DFT results

- Y<sub>5</sub>Ir<sub>2</sub>Bi in I4/mcm, #140, compare: mixture: DFT (PBEsol) volume in PBEsol 25.11 Å³ per atom, formation energy in PBEsol -0.760 eV per atom
- InWO<sub>4</sub> in Pnma, #62, compare: mixture: DFT (PBEsol) volume in PBEsol 16.73 Å³ per atom, formation energy in PBEsol -1.878 eV per atom
- RbBiO<sub>3</sub> in Pm-3m, #221, compare: structure: DFT (PBEsol) volume in PBEsol 15.37 Å³ per atom, formation energy in PBEsol -1.109 eV per atom
- ZrNb<sub>5</sub> in P-3m1, #164, compare: elements: DFT (PBEsol) volume in PBEsol 18.17 Å³ per atom, formation energy in PBEsol 0.051 eV per atom
- HfO<sub>2</sub> in Pbcn, #60, compare: structure: DFT (PBEsol) volume in PBEsol 12.15 Å³ per atom, formation energy in PBEsol -3.524 eV per atom; vs expt.: HfO2 (P21/c): volume = 11.53 Å³/atom (diffraction); HfO2 (phase not stated): formation enthalpy = -3.919 eV/atom (298 K)
- HfZrN<sub>2</sub> in R-3m, #166, compare: structure: DFT (PBEsol) volume in PBEsol 11.60 Å³ per atom, formation energy in PBEsol -1.913 eV per atom
- ZnMn<sub>4</sub>N<sub>5</sub> in I4/m, #87, compare: mixture: DFT (PBEsol) volume in PBEsol 8.77 Å³ per atom, formation energy in PBEsol -0.183 eV per atom, largest moment on an atom in PBEsol 2.71 μB
- SrAg<sub>6</sub>Al<sub>4</sub>Ge<sub>2</sub>O<sub>12</sub> in C2/m, #12, compare: mixture: DFT (PBEsol) volume in PBEsol 12.34 Å³ per atom, formation energy in PBEsol -1.934 eV per atom
- C<sub>14</sub>H<sub>3</sub>F<sub>4</sub> in P-6, #174, compare: mixture: DFT (PBEsol) volume in PBEsol 10.04 Å³ per atom, formation energy in PBEsol -0.536 eV per atom
- Cu<sub>2</sub>Ta<sub>4</sub>O<sub>11</sub> in C2/c, #15, compare: mixture: DFT (PBEsol) volume in PBEsol 12.22 Å³ per atom, formation energy in PBEsol -2.416 eV per atom
- Fe<sub>2</sub>CoNi in Fm-3m, #225, compare: mixture: DFT (PBEsol) volume in PBEsol 11.02 Å³ per atom, formation energy in PBEsol 0.072 eV per atom, largest moment on an atom in PBEsol 2.70 μB